Ag3AsO3 (R3c, #161) was studied in WC, where its formation energy from the elements equals -0.5 eV per atom. Within optB88-vdW, the neutral Sn vacancy (site 3 of 3) in Sn4S3SeTe4 (Cm, #8) (48-atom cell) is found to have a density of electronic states g(E) within roughly 0.4 eV on either side of the Fermi level of 0.375 states/eV per atom. Ni2In3Bi (Fmm2, #42) was studied in DFT (PBEsol), where its cell volume per atom equals 19 Å3/atom. Within DFT (PBEsol), the (10-10) facet of FeIrGa (P-62m, #189) (10.3 Å film) is found to have a magnetic moment per atom of 1.0 μ_B/atom. Within DFT (PBEsol), TiNb2Mo4Al (R-3m, #166) is found to have a bulk elastic modulus of 207 GPa. The (100) facet of TiMoN (P4/nmm, #129) (4.6 Å film) was studied in r2SCAN meta-GGA, where its average nearest-neighbor distance equals 1.999 angstrom, its film thickness t from the outermost nuclear positions equals 2.970 angstrom and its smallest interatomic separation equals 1.928 angstrom. KScTeS (C2/m, #12) was studied in DFT (PBEsol), where its formation energy from the elements equals -1.5 eV per atom. Within r2SCAN meta-GGA, W incorporated on the Cr sublattice in K2Cr2O7 (C2/c, #15) (1 in 8) is found to have a substitutional energy of -1.6 eV. Within MACE-MPA-0+D3(BJ) (machine-learned potential), the (001) facet of K2HgCl4 (C2/m, #12) (6.9 Å film) is found to have an E_surf of 0.2 J/m2. Within MACE-MPA-0 (machine-learned potential), Cu4AlGa3Se2Te6 (P1, #1) is found to have a polycrystalline transverse sound velocity of 1.986 km/s and a θ_D from elastic constants of 220.4 K. The (010) facet of SrLaCuTe3 (P2_1/m, #11) (8.7 Å film) was studied in DFT (PBEsol), where its ionization potential equals 4.7 eV. Within DFT (PBEsol), CdIn2Sn6 (Immm) is found to have a formation energy from the elements of 0.0 eV per atom. The (101) facet of KRh2As2 (I4/mmm, #139) (11.4 Å film) was studied in r2SCAN meta-GGA, where its average nearest-neighbor distance equals 2.591 angstrom, its film thickness t from the outermost nuclear positions equals 10.57 angstrom and its smallest interatomic separation equals 2.344 angstrom. Se incorporated on the O sublattice in infinite-layer CaCuO2 (1 in 16) was studied in r2SCAN meta-GGA, where its density of electronic states g(E) within roughly 0.4 eV on either side of the Fermi level equals 0.196 states/eV per atom. Within HSE06 hybrid DFT, ScAg3AsPO8 (Cm) is found to have a mean interatomic distance between phosphorus and its 4 nearest neighbouring atoms of 1.538 angstrom. TaNb3Ni2Si4 (Cm, #8) was studied in r2SCAN meta-GGA, where its D_calc equals 8.131 g cm⁻³, its average nearest-neighbor distance equals 2.412 angstrom, its lattice parameter a equals 8.527 angstrom, its cell length b equals 5.032 angstrom, its c-axis lattice parameter equals 7.251 angstrom and its lattice parameter β (conventional cell) equals 115.2 degrees. Al substituting for Ge (next to 1 Ge and 3 P) in Ge3AsP2 (C2/m) (1 in 18) was studied in PET-OMat-S+D3(BJ) (machine-learned potential), where its substitutional energy equals -0.3 eV. Within r2SCAN meta-GGA, Cu2GeSeTe2 (Cm, #8) is found to have a lattice parameter a of 7.091 angstrom, a cell length b of 12.44 angstrom and a c-axis lattice parameter of 6.809 angstrom. LaSnSbO6 (P312, #149) was studied in MACE-MPA-0 (machine-learned potential), where its C44 equals 50.36 GPa, its polycrystalline Poisson's ratio ν (Hill average) equals 0.313, its longitudinal wave velocity of the polycrystalline aggregate equals 5.683 km/s, its polycrystalline transverse sound velocity equals 2.965 km/s and its θ_D from elastic constants equals 404.0 K. ScZrCu10 (Pmmm, #47) was studied in DFT-LDA, where its density of electronic states g(E) within roughly 0.4 eV on either side of the Fermi level equals 0.649 states/eV per atom. Sb incorporated on the Te sublattice (site 3 of 3) in Ba2MnTe3 (Pnma, #62) (1 in 24) was studied in r2SCAN meta-GGA (remark: not the ground state), where its lattice parameter a equals 9.797 angstrom, its cell length b equals 4.787 angstrom, its c-axis lattice parameter equals 19.06 angstrom, its mean dopant–nearest-neighbour distance equals 2.653 angstrom and its relative change in volume per atom equals -0.104 %. The (001) surface of TiNi4P2 (P42/mnm) (3.5 Å film) was studied in r²SCAN+rVV10, where its density of electronic states g(E) within roughly 0.2 eV on either side of the Fermi level equals 0.973 states/eV per atom. S substituting for Se (site 1 of 4) in Pt5Se8Te2 (P-1) (1 in 16) was studied in r²SCAN+D3(BJ), where its density of electronic states g(E) within roughly 0.4 eV on either side of the Fermi level equals 0.250 states/eV per atom. Within DD-r²SCANH, Pb substituting for Mo in scheelite-type CaMoO4 (I41/a) (1 in 8) (remark: doubtful) is found to have a calculated largest gap near E_F of 1.885 eV. Experimentally, undoped CaMoO4 (tetragonal scheelite, I41/a) has a band gap of 3.79 eV (powder, UV-vis diffuse reflectance).